Simulation summary

We ran DFT-r2SCAN on In$_{3}$Ga$_{2}$B$_{2}$N$_{7}$ (R3m) and found that its theoretical band gap is 0.24 eV.
We ran PET-OMat-S (machine-learned potential) on ZrPd$_{2}$Ga (Fm$\bar{3}$m) and found that its heat of formation is -0.72 eV per atom.
We ran SevenNet-l3i5 (machine-learned potential) on PtPd$_{2}$NiGe$_{2}$ (P$\bar{4}$m2) and found that its heat of formation is -0.49 eV per atom.
When Pt2Mo-type MoNi$_{2}$ (Immm) is calculated with PET-MAD-S 1.6 (machine-learned potential), the average volume per atom is 12.0 Å³/atom.
We ran DFT-r2SCAN on InAl3P4 (Amm2) (at 1.5 GPa) and found that its longest In bond length in the first coordination shell is 2.504 Å and its ΔV/V is -1.693 %.
When KNaZnTe$_{2}$ (I$\bar{4}$m2) is calculated with evGW0@r2SCAN, the theoretical band gap is 2.21 eV.
When Ga5P2AsSb2 (I-4m2) is calculated with DFT-PBEsol, the Debye temperature derived from elastic moduli is 321.1 K.
We ran DFT-PBEsol on LiRh$_{2}$In (Fm$\bar{3}$m) (remark: without LO-TO splitting) and found that its ω$_{max}$(Γ) is 388 cm^-1.
We ran optB88-vdW on TiSnPtS$_{6}$ (P3m1) (with the lattice vectors of HfSnPtS$_{6}$) and found that its theoretical E$_{g}$ (direct) is 0.234 eV.
When Hf2WAl3 (R-3m) (+1.5% uniaxial strain along [0001]) is calculated with r2SCAN+SOC, the average volume per atom is 17.5 Å³/atom.
We ran DFT-HSE06 on CaMo$_{2}$O$_{4}$ (Cmcm) and found that its electronic DOS in a window of about ±0.4 eV centered on the Fermi energy is 0.171 states/eV per atom.
When CsLiHgS$_{2}$ (I$\bar{4}$m2) is calculated with mTASK, the theoretical E$_{g}$ (direct) is 2.557 eV.
We ran DFT-PBEsol on RbK2InCl4 (P2/m, monoclinic) and found that its average volume per atom is 31.7 Å³/atom.
When Pb$_{3}$CdSe$_{4}$ (C2/m) (-1.5% (010) biaxial strain) is calculated with DFT (LDA), the average volume per atom is 25.9 Å³/atom.
When Hg$_{3}$ZnTe$_{4}$ (Amm2) is calculated with DFT-r2SCAN, the cell length a is 4.558 Å, the lattice constant b is 9.148 Å, the unit-cell parameter c is 12.94 Å, the density ρ is 7.250 g/cc, the avg. NN distance r$_{NN}$ is 2.753 Å and the distance from mercury to the closest atom in its first coordination shell is 2.815 Å.
We ran PBEsol+SOC on Pt$_{4}$Cu$_{3}$ (R3) and found that its electronic DOS in a window of about ±0.2 eV centered on the Fermi energy is 0.771 states/eV per atom.
When PdIn (R-3m) is calculated with DFT-HSE06, the electronic DOS in a window of about ±0.4 eV centered on the Fermi energy is 0.272 states/eV per atom.
When FeCd$_{2}$Ag (P4/mmm) (+3% (001) biaxial strain) is calculated with DFT-PBEsol (remark: without LO-TO splitting), the ω$_{max}$(Γ) is 201 cm^-1.
We ran DFT-r2SCAN on MoFe2AlN (P4/mmm) and found that its lowest optical phonon frequency at Γ (imaginary shown as negative) is 130.8 cm^-1.
When Rb2MgSiS4 (I-42m) is calculated with r2SCAN+D3(BJ)-ATM+SOC, the average volume per atom is 25.0 Å³/atom.
When ZnInGaTe$_{2}$Se$_{2}$ (C2) is calculated with DFT-r2SCAN, the heat of formation is -0.60 eV per atom.
We ran DFT-HSE06 on InCu$_{3}$O$_{2}$ (R$\bar{3}$m) (pressure: 5 GPa) and found that its electronic DOS in a window of about ±0.2 eV centered on the Fermi energy is 0.062 states/eV per atom.
When hexagonal cadmium selenide (-0.75% [11$\bar{2}$0] uniaxial strain) is calculated with WC, the average volume per atom is 28.7 Å³/atom. Measurements on unstrained CdSe (P63mc) find a volume of 28.05 Å³/atom (diffraction).
When InAl2P3 (P3m1) (+1% biaxial strain in the (0001) plane, other dimensions held) is calculated with SCAN, the theoretical band gap is 1.66 eV.